Calculations on MgSnSb2 in I-42d with Boltzmann equation in r2SCAN+rVV10 yield a ratio of the best direction's lattice thermal conductivity to the worst's at 300 K by the Boltzmann equation in r2SCAN of 1.01, a lattice thermal conductivity in its worst direction at 300 K by the Boltzmann equation in r2SCAN of 7.88 W/(m K), a mean width of the phonons, as a share of their frequency, in r2SCAN with dispersion forces at 300 K of 0.9 % and a mean lattice thermal conductivity at 300 K by the Boltzmann equation in r2SCAN of 7.90 W/(m K).
With Boltzmann equation in r2SCAN, we obtain for Gd2ZnTiO6 in P21/c (remark: without scattering by spins) a ratio of the best direction's lattice thermal conductivity to the worst's at 300 K by the Boltzmann equation in r2SCAN of 1.19, a lattice thermal conductivity in r2SCAN at 300 K in the worst direction of 3.26 W/(m K) and a mean lattice thermal conductivity at 300 K by the Boltzmann equation in r2SCAN of 3.58 W/(m K).
With Boltzmann equation in r2SCAN+rVV10, we obtain for GaCdSbTe in R3m, #160 a ratio of the best direction's lattice thermal conductivity to the worst's at 300 K by the Boltzmann equation in r2SCAN of 1.26, a lattice thermal conductivity in its worst direction at 300 K by the Boltzmann equation in r2SCAN of 5.85 W/(m K), a mean width of the phonons, as a share of their frequency, in r2SCAN with dispersion forces at 300 K of 1.3 % and a mean lattice thermal conductivity at 300 K by the Boltzmann equation in r2SCAN of 6.87 W/(m K).
Calculations on GaAg2Te3 in Cc, #9 with Boltzmann equation in r2SCAN+rVV10 (remark: without scattering by electrons; metallic, and in good metals electrons carry most of the heat; the lattice part leaves out scattering by electrons, so may be too high) yield a ratio of the best direction's lattice thermal conductivity to the worst's at 300 K by the Boltzmann equation in r2SCAN of 1.14, a lattice thermal conductivity in its worst direction at 300 K by the Boltzmann equation in r2SCAN of 1.48 W/(m K) and a mean lattice thermal conductivity in r2SCAN with dispersion forces at 300 K of 1.57 W/(m K).
With Boltzmann equation in r2SCAN, we obtain for hexagonal InGdO3 (remark: without scattering by spins) a ratio of the best direction's lattice thermal conductivity to the worst's at 300 K by the Boltzmann equation in r2SCAN of 1.13, a lattice thermal conductivity in its worst direction at 300 K by the Boltzmann equation in r2SCAN of 11.59 W/(m K) and a mean lattice thermal conductivity in r2SCAN at 300 K of 12.1 W/(m K).
Calculations on inverse trirutile Mn2TeO6 in P42/mnm, #136 with Boltzmann equation in r2SCAN (remark: without scattering by spins) yield a ratio of the best direction's lattice thermal conductivity to the worst's at 300 K by the Boltzmann equation in r2SCAN of 1.44, a lattice thermal conductivity in its worst direction at 300 K by the Boltzmann equation in r2SCAN of 11.06 W/(m K) and a mean lattice thermal conductivity in r2SCAN at 300 K of 12.7 W/(m K).
With Boltzmann equation in r2SCAN, we obtain for MnCu4Se4 in I-42m, #121 (remark: without scattering by electrons or spins; metallic, and in good metals electrons carry most of the heat; the lattice part leaves out scattering by electrons, so may be too high) a ratio of the best direction's lattice thermal conductivity to the worst's at 300 K by the Boltzmann equation in r2SCAN of 1.07, a lattice thermal conductivity in its worst direction at 300 K by the Boltzmann equation in r2SCAN of 3.29 W/(m K) and a mean lattice thermal conductivity in r2SCAN at 300 K of 3.45 W/(m K).
Calculations on Sc4GeTe4 in C2/m, #12 with Boltzmann equation in r2SCAN (remark: without scattering by electrons) yield a ratio of the best direction's lattice thermal conductivity to the worst's at 300 K by the Boltzmann equation in r2SCAN of 1.65, a lattice thermal conductivity in its worst direction at 300 K by the Boltzmann equation in r2SCAN of 3.78 W/(m K) and a mean lattice thermal conductivity in r2SCAN at 300 K of 4.6 W/(m K).
With Boltzmann equation in r2SCAN+rVV10, we obtain for Cd2HgSe3 in Cc, #9 a ratio of the best direction's lattice thermal conductivity to the worst's at 300 K by the Boltzmann equation in r2SCAN of 1.18, a lattice thermal conductivity in its worst direction at 300 K by the Boltzmann equation in r2SCAN of 0.64 W/(m K), a mean width of the phonons, as a share of their frequency, at 300 K by the Boltzmann equation in r2SCAN of 4.22 % and a mean lattice thermal conductivity in r2SCAN with dispersion forces at 300 K of 0.706 W/(m K).
With Boltzmann equation in r2SCAN+rVV10, we obtain for GaEr2Se in Cmcm, #63 (remark: without scattering by electrons; metallic, and in good metals electrons carry most of the heat; the lattice part leaves out scattering by electrons, so may be too high) a ratio of the best direction's lattice thermal conductivity to the worst's at 300 K by the Boltzmann equation in r2SCAN of 1.68, a lattice thermal conductivity in its worst direction at 300 K by the Boltzmann equation in r2SCAN of 6.14 W/(m K) and a mean lattice thermal conductivity in r2SCAN with dispersion forces at 300 K of 8.8 W/(m K).
With Boltzmann equation in r2SCAN+rVV10, we obtain for ordered In0.125Ga0.875As in F-43m, #216 a ratio of the best direction's lattice thermal conductivity to the worst's at 300 K by the Boltzmann equation in r2SCAN of 1.00, a lattice thermal conductivity in its worst direction at 300 K by the Boltzmann equation in r2SCAN of 25.20 W/(m K), a mean width of the phonons, as a share of their frequency, at 300 K by the Boltzmann equation in r2SCAN of 0.57 % and a mean lattice thermal conductivity in r2SCAN with dispersion forces at 300 K of 25.2 W/(m K).
With Boltzmann equation in r2SCAN, we obtain for monoclinic WNiO4 (remark: without scattering by spins) a ratio of the best direction's lattice thermal conductivity to the worst's at 300 K by the Boltzmann equation in r2SCAN of 1.73, a lattice thermal conductivity in its worst direction at 300 K by the Boltzmann equation in r2SCAN of 7.06 W/(m K) and a mean lattice thermal conductivity at 300 K by the Boltzmann equation in r2SCAN of 9.28 W/(m K).
With Boltzmann equation in r2SCAN+rVV10, we obtain for Zn3Se2S in Cc, #9 a ratio of the best direction's lattice thermal conductivity to the worst's at 300 K by the Boltzmann equation in r2SCAN of 1.13, a lattice thermal conductivity in its worst direction at 300 K by the Boltzmann equation in r2SCAN of 14.17 W/(m K), a mean width of the phonons, as a share of their frequency, at 300 K by the Boltzmann equation in r2SCAN of 1.23 %, a mean lattice thermal conductivity at 300 K by the Boltzmann equation in r2SCAN of 15.10 W/(m K) and a mean lattice thermal conductivity in r2SCAN with dispersion forces at 300 K in grains of 20 nm of 2.87 W/(m K).
Calculations on VPtO4 in I41md, #109 with Boltzmann equation in r2SCAN (remark: without scattering by spins) yield a ratio of the best direction's lattice thermal conductivity to the worst's at 300 K by the Boltzmann equation in r2SCAN of 1.57, a lattice thermal conductivity in its worst direction at 300 K by the Boltzmann equation in r2SCAN of 19.24 W/(m K) and a mean lattice thermal conductivity in r2SCAN at 300 K of 22.87 W/(m K).
Calculations on VCuF6 in P-1, #2 with Boltzmann equation in r2SCAN (remark: without scattering by spins) yield a ratio of the best direction's lattice thermal conductivity to the worst's at 300 K by the Boltzmann equation in r2SCAN of 2.97, a lattice thermal conductivity in its worst direction at 300 K by the Boltzmann equation in r2SCAN of 2.06 W/(m K), a mean lattice thermal conductivity at 300 K by the Boltzmann equation in r2SCAN of 4.11 W/(m K) and a mean lattice thermal conductivity in r2SCAN at 300 K in grains of 20 nm of 2.62 W/(m K).
Calculations on PdHf3C in Cmcm, #63 with Boltzmann equation in r2SCAN (remark: without scattering by electrons; metallic, and in good metals electrons carry most of the heat; the lattice part leaves out scattering by electrons, so may be too high) yield a ratio of the best direction's lattice thermal conductivity to the worst's at 300 K by the Boltzmann equation in r2SCAN of 2.18, a lattice thermal conductivity in its worst direction at 300 K by the Boltzmann equation in r2SCAN of 4.72 W/(m K) and a mean lattice thermal conductivity at 300 K by the Boltzmann equation in r2SCAN of 7.61 W/(m K).
With Boltzmann equation in r2SCAN, we obtain for Sm3MnGaS7 in P63 (remark: without scattering by spins) a ratio of the best direction's lattice thermal conductivity to the worst's at 300 K by the Boltzmann equation in r2SCAN of 1.58, a lattice thermal conductivity in its worst direction at 300 K by the Boltzmann equation in r2SCAN of 1.51 W/(m K) and a mean lattice thermal conductivity in r2SCAN at 300 K of 1.81 W/(m K).
With Boltzmann equation in r2SCAN+rVV10, we obtain for SrAs2P in C2/m (remark: without scattering by electrons) a ratio of the best direction's lattice thermal conductivity to the worst's at 300 K by the Boltzmann equation in r2SCAN of 2.01, a lattice thermal conductivity in its worst direction at 300 K by the Boltzmann equation in r2SCAN of 2.06 W/(m K) and a mean lattice thermal conductivity in r2SCAN with dispersion forces at 300 K of 3.08 W/(m K).
With Boltzmann equation in r2SCAN+rVV10, we obtain for Cd2MgS3 in Cmc21, #36 a ratio of the best direction's lattice thermal conductivity to the worst's at 300 K by the Boltzmann equation in r2SCAN of 1.28, a lattice thermal conductivity in its worst direction at 300 K by the Boltzmann equation in r2SCAN of 5.42 W/(m K), a mean width of the phonons, as a share of their frequency, in r2SCAN with dispersion forces at 300 K of 1.3 % and a mean lattice thermal conductivity at 300 K by the Boltzmann equation in r2SCAN of 6.13 W/(m K).
With Boltzmann equation in r2SCAN, we obtain for AlCu2S3 in Cc, #9 (remark: without scattering by electrons; metallic, and in good metals electrons carry most of the heat; the lattice part leaves out scattering by electrons, so may be too high) a ratio of the best direction's lattice thermal conductivity to the worst's at 300 K by the Boltzmann equation in r2SCAN of 1.19, a lattice thermal conductivity in its worst direction at 300 K by the Boltzmann equation in r2SCAN of 10.04 W/(m K) and a mean lattice thermal conductivity in r2SCAN at 300 K of 10.89 W/(m K).
Calculations on Cd2TeS in R3m with Boltzmann equation in r2SCAN+rVV10 yield a ratio of the best direction's lattice thermal conductivity to the worst's at 300 K by the Boltzmann equation in r2SCAN of 1.15, a lattice thermal conductivity in its worst direction at 300 K by the Boltzmann equation in r2SCAN of 3.24 W/(m K), a mean width of the phonons, as a share of their frequency, in r2SCAN with dispersion forces at 300 K of 2.4 % and a mean lattice thermal conductivity at 300 K by the Boltzmann equation in r2SCAN of 3.56 W/(m K).
With Boltzmann equation in r2SCAN, we obtain for SnZnCu2Te3Se in Cm, #8 (remark: without scattering by electrons) a ratio of the best direction's lattice thermal conductivity to the worst's at 300 K by the Boltzmann equation in r2SCAN of 1.17, a lattice thermal conductivity in its worst direction at 300 K by the Boltzmann equation in r2SCAN of 6.76 W/(m K) and a mean lattice thermal conductivity in r2SCAN at 300 K of 7.48 W/(m K).
With Boltzmann equation in r2SCAN, we obtain for fergusonite NbGdO4 (remark: without scattering by spins) a ratio of the best direction's lattice thermal conductivity to the worst's at 300 K by the Boltzmann equation in r2SCAN of 1.35, a lattice thermal conductivity in its worst direction at 300 K by the Boltzmann equation in r2SCAN of 3.88 W/(m K), a mean lattice thermal conductivity at 300 K by the Boltzmann equation in r2SCAN of 4.67 W/(m K) and a mean lattice thermal conductivity in r2SCAN at 300 K in grains of 20 nm of 2.55 W/(m K).
Calculations on CdMg2Te3 in Cc, #9 with Boltzmann equation in r2SCAN+rVV10 yield a ratio of the best direction's lattice thermal conductivity to the worst's at 300 K by the Boltzmann equation in r2SCAN of 1.11, a lattice thermal conductivity in its worst direction at 300 K by the Boltzmann equation in r2SCAN of 4.32 W/(m K), a mean width of the phonons, as a share of their frequency, at 300 K by the Boltzmann equation in r2SCAN of 1.21 % and a mean lattice thermal conductivity at 300 K by the Boltzmann equation in r2SCAN of 4.50 W/(m K).
Calculations on IrSnCuS4 in Imma, #74 with Boltzmann equation in r2SCAN+rVV10 yield a ratio of the best direction's lattice thermal conductivity to the worst's at 300 K by the Boltzmann equation in r2SCAN of 1.18, a lattice thermal conductivity in its worst direction at 300 K by the Boltzmann equation in r2SCAN of 9.04 W/(m K), a mean width of the phonons, as a share of their frequency, in r2SCAN with dispersion forces at 300 K of 1.0 % and a mean lattice thermal conductivity at 300 K by the Boltzmann equation in r2SCAN of 9.63 W/(m K).
With Boltzmann equation in r2SCAN, we obtain for SnSe2 in Fd-3m a ratio of the best direction's lattice thermal conductivity to the worst's at 300 K by the Boltzmann equation in r2SCAN of 1.00, a lattice thermal conductivity in its worst direction at 300 K by the Boltzmann equation in r2SCAN of 3.68 W/(m K), a mean width of the phonons, as a share of their frequency, in r2SCAN at 300 K of 1.7 % and a mean lattice thermal conductivity at 300 K by the Boltzmann equation in r2SCAN of 3.68 W/(m K). In experiments on SnSe2 (P-3m1), the thermal conductivity is 6.9 W/(m K) (single crystal, in the basal plane, 300 K, laser flash).
With Boltzmann equation in r2SCAN+rVV10, we obtain for Pt2CuSe4 in P2/m, #10 (remark: without scattering by electrons) a ratio of the best direction's lattice thermal conductivity to the worst's at 300 K by the Boltzmann equation in r2SCAN of 1.34, a lattice thermal conductivity in its worst direction at 300 K by the Boltzmann equation in r2SCAN of 6.73 W/(m K) and a mean lattice thermal conductivity in r2SCAN with dispersion forces at 300 K of 8.22 W/(m K).
Calculations on CdSiN2 in Pna21, #33 with Boltzmann equation in r2SCAN+rVV10 yield a ratio of the best direction's lattice thermal conductivity to the worst's at 300 K by the Boltzmann equation in r2SCAN of 1.20, a lattice thermal conductivity in its worst direction at 300 K by the Boltzmann equation in r2SCAN of 24.83 W/(m K), a mean width of the phonons, as a share of their frequency, in r2SCAN with dispersion forces at 300 K of 0.8 % and a mean lattice thermal conductivity at 300 K by the Boltzmann equation in r2SCAN of 27.69 W/(m K).
Calculations on SnSc2Te4 in C2/m, #12 with Boltzmann equation in r2SCAN+rVV10 (remark: without scattering by electrons) yield a ratio of the best direction's lattice thermal conductivity to the worst's at 300 K by the Boltzmann equation in r2SCAN of 1.68, a lattice thermal conductivity in its worst direction at 300 K by the Boltzmann equation in r2SCAN of 1.07 W/(m K) and a mean lattice thermal conductivity at 300 K by the Boltzmann equation in r2SCAN of 1.38 W/(m K).
Calculations on Zn2SrAs2 in P-3m1, #164 with Boltzmann equation in r2SCAN+rVV10 yield a ratio of the best direction's lattice thermal conductivity to the worst's at 300 K by the Boltzmann equation in r2SCAN of 1.74, a lattice thermal conductivity in its worst direction at 300 K by the Boltzmann equation in r2SCAN of 3.78 W/(m K), a mean width of the phonons, as a share of their frequency, in r2SCAN with dispersion forces at 300 K of 1.9 % and a mean lattice thermal conductivity at 300 K by the Boltzmann equation in r2SCAN of 5.64 W/(m K).
With Boltzmann equation in r2SCAN+rVV10, we obtain for ordered Mg0.2Zn0.8Te in P3m1, #156 a ratio of the best direction's lattice thermal conductivity to the worst's at 300 K by the Boltzmann equation in r2SCAN of 1.65, a lattice thermal conductivity in its worst direction at 300 K by the Boltzmann equation in r2SCAN of 7.53 W/(m K), a mean width of the phonons, as a share of their frequency, at 300 K by the Boltzmann equation in r2SCAN of 1.03 % and a mean lattice thermal conductivity in r2SCAN with dispersion forces at 300 K of 10.8 W/(m K).
With Boltzmann equation in r2SCAN, we obtain for MnCuO2 in C2/m, #12 (remark: without scattering by spins) a ratio of the best direction's lattice thermal conductivity to the worst's at 300 K by the Boltzmann equation in r2SCAN of 3.17, a lattice thermal conductivity in r2SCAN at 300 K in the worst direction of 9.50 W/(m K) and a mean lattice thermal conductivity at 300 K by the Boltzmann equation in r2SCAN of 21.64 W/(m K).